Simulation summary

tetragonal bismuth oxychloride by vdW-DF2 => a-axis lattice constant 4.016 Å, c-axis lattice parameter 7.729 Å [measured: a = 3.9, c = 7.38 Å (bismoclite, X-ray diffraction)]
BaZnF4 (space group Cmc21) by B3LYP => bulk modulus 59 GPa
BaMgF4 (space group Cmc21) by r2SCAN+D4 => low-frequency dielectric constant 10.4 [measured: BaMgF4 (Cmc21): static permittivity = 10 (film)]
hafnium tin carbide MAX phase by SCAN => c33 272 GPa, c44 107 GPa, c66 93.5 GPa
monoclinic hafnium oxide (space group P21/c) by PBEsol => a-axis lattice constant 5.096 Å, b-axis length 5.177 Å, c-axis lattice parameter 5.270 Å, β 99.62 ° [measured: a = 5.116, b = 5.172, c = 5.295 Å (on the paper's own axes)]
potassium dimolybdate (K2Mo2O7) (space group P-1) by PBEsol (remark: of the electrons alone, at long wavelengths) => refractive index (RI) 1.83, refractive index anisotropy (Δn) 0.248
paraelectric antimony sulfoiodide (space group Pnma) by r2SCAN0 => formation energy per atom -0.36 eV/atom [measured: SbSI (phase not stated): formation enthalpy = -25.4 kcal/mol (vapour pressure measurement)]
Li2SO4·H2O (space group P21) by PBE (remark: of the electrons alone, at long wavelengths) => refractive index (RI) 1.49, refractive index anisotropy (Δn) 0.0324 [measured: refractive index = 1.477 (powder, at 589 nm, middle principal value, grain immersion in white light), size of the birefringence = 0.024 (single crystal, at 1064 nm)]
beryllium carbide (Be2C) (space group Fm-3m) by r2SCAN+rVV10 => c33 607 GPa, c44 213 GPa, c66 213 GPa
aluminum iodide (AlI3) (space group P21/c) by r2SCANh => mean atomic volume 45.3 Å³ per atom [measured: volume = 41.17 Å³/atom (diffraction)]
BiMn2O5 (bismuth manganese oxide) (space group Pbam) by LAK => formation energy per atom -1.90 eV/atom
tetragonal zircon bismuth vanadate by r2SCAN0 => calculated band gap E_g 4.76 eV
ErFeO3 (space group Pnma) by HSE06 (remark: in its own antiferromagnetic order; 4f moments left out) => total magnetic moment per atom 0.00 μB/atom
magnetoplumbite (lead hexaferrite), at the r2SCAN+U geometry by B3LYP => calculated band gap E_g 2.76 eV [measured: band gap = 2.3 eV (n-type electrode)]
molybdenum antimonide (Mo3Sb7) (space group Im-3m) by revPBE => a-axis lattice constant 9.704 Å [measured: a = 9.591 Å (Ir3Ge7 type)]
c-boron nitride by r2SCAN+D3 => electronic dielectric constant 4.45 [measured: electronic permittivity = 4.5 (zincblende)]
foordite (tin niobate), at the r2SCAN geometry by mTASK => calculated band gap E_g 2.41 eV [measured: optical gap = 2.33 eV (roughly, with about 2.45 eV in most powders from a flux, at an unstated temperature, by diffuse reflectance)]
AlTi4N3 (aluminum titanium nitride) (space group P63/mmc) by r2SCAN-L => formation energy per atom -1.57 eV/atom
defect chalcopyrite HgIn2Te4 by PBEsol => mean atomic volume 34.4 Å³ per atom [measured: volume = 33.81 Å³/atom (diffraction)]
NaB15 (space group Imma) by HSEsol => a-axis lattice constant 5.809 Å, b-axis length 10.223 Å, c-axis lattice parameter 8.355 Å [measured: a = 5.847, b = 10.298, c = 8.415 Å (diffraction, on the paper's own axes)]
Au1 I1 Te1 (space group P21/c), geometry from r2SCAN plus rVV10 nonlocal correlation by G0W0 from PBE => calculated band gap E_g 1.40 eV [measured: optical gap = 0.9 eV (approximate value, spectral reflectance)]
germanium (Ge) by PBEsol => mean atomic volume 22.9 Å³ per atom [measured: volume = 22.64 Å³/atom (298 K, diffraction)]
scheelite-type barium molybdate by r2SCAN+D4 (remark: without LO-TO splitting) => maximum zone-center phonon frequency (no LO-TO splitting) 910 cm^-1 [measured: highest zone-centre phonon = 892 cm⁻¹ (spontaneous Raman)]
rubidium tetrachlorocuprate (Rb2CuCl4) (space group Cmce) by r2SCAN+U+rVV10 => total magnetic moment per atom 0.14 μB/atom